Simulation summary

1. CdP<sub>4</sub> (cadmium tetraphosphide) (P2<sub>1</sub>/c): r²SCAN-L cell volume per atom 21 Å3/atom; vs lab value: volume 20.67 Å³/atom (diffraction)
2. CsSc(SeO<sub>3</sub>)<sub>2</sub> (Pnma): r2SCAN cell volume per atom 17 Å3/atom; vs lab value: volume 17.12 Å³/atom (298 K, diffraction)
3. HoIr (Pm-3m): revPBE+D3 cell volume per atom 19 Å3/atom; vs lab value: volume 19.36 Å³/atom (diffraction)
4. tetradymite-type Sb<sub>2</sub>Te<sub>2</sub>Se (R-3m): MS2 cell volume per atom 31 Å3/atom; vs lab value: volume 30.32 Å³/atom (302 K, diffraction)
5. filled skutterudite LaRu<sub>4</sub>P<sub>12</sub>: optB86b-vdW cell volume per atom 16 Å3/atom
6. monoclinic copper germanium sulphide: r²SCAN0 cell volume per atom 18 Å3/atom
7. Na<sub>2</sub>SrGeS<sub>4</sub> (R3c): PBE cell volume per atom 24 Å3/atom; vs lab value: volume 23.15 Å³/atom (296 K, diffraction)
8. RbCaF<sub>3</sub> (rubidium calcium trifluoride) (Pm-3m): revPBE cell volume per atom 19 Å3/atom; vs lab value: volume 17.56 Å³/atom (diffraction)
9. pyrochlore ytterbium dititanate: LAK cell volume per atom 12 Å3/atom; vs lab value: volume 11.48 Å³/atom (293 K, diffraction)
10. B2 ruthenium monoaluminide (Pm-3m): MACE-MPA-0 (a learned potential that was trained on PBE), at its own relaxed structure and not DFT's cell volume per atom 14 Å3/atom; vs lab value: volume 13.39 Å³/atom (diffraction)
11. EuBiW2O9 (Pnma): PBE cell volume per atom 15 Å3/atom; vs lab value: volume 13.99 Å³/atom (293 K, diffraction)
12. IrSb<sub>3</sub> (iridium triantimonide) (Im-3): LAK cell volume per atom 27 Å3/atom; vs lab value: volume 24.76 Å³/atom (diffraction)
13. YbVO<sub>4</sub> (ytterbium vanadate) (I4<sub>1</sub>/amd): revPBE+D3 cell volume per atom 13 Å3/atom; vs lab value: volume 12.87 Å³/atom (diffraction)
14. rhombohedral TiF3 (R-3c): vdW-DF2 cell volume per atom 16 Å3/atom; vs lab value: volume 14.53 Å³/atom (diffraction)
15. orthorhombic lanthanum iron oxide: BLYP cell volume per atom 13 Å3/atom; vs lab value: volume 12.14 Å³/atom (275 K, diffraction)
16. ErSi2 (P6/mmm): revPBE cell volume per atom 19 Å3/atom